Computed values

* 1T-hafnium disulphide, +2.4% equibiaxial strain in (0001), other strain components zero: PBE+D3(BJ) (remark: without LO-TO splitting) highest phonon wavenumber at q = 0 (without LO–TO splitting) 319 1/cm [experimental value: unstrained HfS2 (P-3m1): highest zone-centre phonon 338 cm⁻¹ (Raman at room temperature)]
* AlInPt [F-43m], +3.6% equibiaxial strain in (001), other strain components zero: DFT-PBE density of states within about 0.2 eV of the Fermi energy 0.415 states/eV per atom, Fermi velocity averaged over the Fermi surface 10.23 10⁵ m/s, strain-induced change in total energy 34.72 meV per atom, average in-plane stress (tensile positive) 7.080 GPa
* L12 triiron aluminide: DFT-r2SCAN density of states within about 0.2 eV of the Fermi energy 0.359 states/eV per atom, Fermi velocity averaged over the Fermi surface 3.644 10⁵ m/s, spin polarization near E_F -46.92 %, max. atomic spin moment m_s 2.524 Bohr magnetons [experimental value: Fe3Al (bcc, CsCl superlattice): ordered moment 1.46 μB (for Fe, Fe I site)]
* Ag [Fm-3m], at 9 GPa: WC density of states within about 0.2 eV of the Fermi energy 0.252 states/eV per atom, Fermi velocity averaged over the Fermi surface 14.51 10⁵ m/s
* zinc metasilicate (ZnSiO3) [C2/m], ε_[010] = -2.25%, uniaxial: GLLB-SC theoretical bandgap 5.1 eV
* Au3Cd [Pm-3m]: AM05 (remark: without LO-TO splitting) highest phonon wavenumber at q = 0 (without LO–TO splitting) 148 1/cm
* Al2TiLuO6 [P4/mmm], external pressure of 6 GPa: DFT-PBEsol lattice constant a 3.609 Å, cell length c 7.187 Å, density 6.614 g/cc, average nearest-neighbor distance 1.943 Å, average distance from the Ti site to its 12 nearest neighbors 2.535 Å
* La2WMoN6 [Pmm2], at 10 GPa: DFT-PBE density of states within about 0.2 eV of the Fermi energy 0.117 states/eV per atom
* cadmium(II) chloride (CdCl2) [R-3m]: HSE06@PBE theoretical bandgap 4.7 eV [experimental value: band gap 6.4 eV (single crystal, near-normal-incidence reflectance)]
* NiAs-type SnCu [P63/mmc], -4.5% uniaxial strain along [0001], other dimensions held: DFT (LDA) (remark: without LO-TO splitting) highest phonon wavenumber at q = 0 (without LO–TO splitting) 325 1/cm
* MoW2N3 [Imm2], (001)-plane biaxial strain: +1.2%: SevenNet-0 (machine-learned potential) cell volume per atom 11 Å³ per atom
* lead zirconate titanate 50/50 (Pb2ZrTiO6) [Amm2]: mBJ (remark: doubtful) conduction-band effective mass 1.24 m0